[DFT (r2SCAN)] 4H-ZnS: mean atomic volume = 20 Å^3/atom [measured: volume = 19.81 Å³/atom (4-layer polytype, diffraction)]
[PET-OMAD-S (machine-learned potential)] Sn2Cd2As2PSb [C2]: E_f = -0.1 eV/atom
[RS-DDH] Ga2MgGeN4 [I-42m], -1% uniaxial strain parallel to [001]: calculated smallest direct gap = 3.724 eV
[DFT (r2SCAN)] CsCl-type InPd: density of electronic states g(E) within roughly 0.2 eV on either side of the Fermi level = 0.310 states/eV per atom, average electron speed at the Fermi level = 11.15 10⁵ m/s
[DFT (r2SCAN)] ZnYPO [R-3m], [1-100]–[11-20] shear strain: +2.25%: ΔE vs. the undeformed cell = 1.651 meV atom⁻¹, shear stress τ = 1.431 GPa
[HISS] Ti5NbC6 [P-3m1], +1.5% uniaxial strain parallel to [0001]: mean atomic volume = 10 Å^3/atom
[DFT (r2SCAN)] CaK2Cl4 [C2/m], biaxially strained by -1% in the (010) plane: mean atomic volume = 28 Å^3/atom
[PET-MAD-S 1.6 (machine-learned potential)] Ta2MoGa [P4/mmm]: lowest q = 0 optical phonon frequency ν_opt (minus sign if imaginary) = 86.84 cm⁻¹
[DFT (r2SCAN)] ordered Mg0.25Zn0.75O [P-43m] (remark: without LO-TO splitting): highest-frequency Γ mode without LO–TO splitting = 548 cm⁻¹
[EAM (force field)] PdNi2W3Ti6 [Immm]: bulk modulus B = 165 GPa
[AM05] MoZr2TaP4 [Pmm2]: mean atomic volume = 16 Å^3/atom
[hybrid DFT (HSE06)] MgAgCl3 [R-3], +4.5% biaxial strain in the (0001) plane, other dimensions held: calculated smallest direct gap = 4.675 eV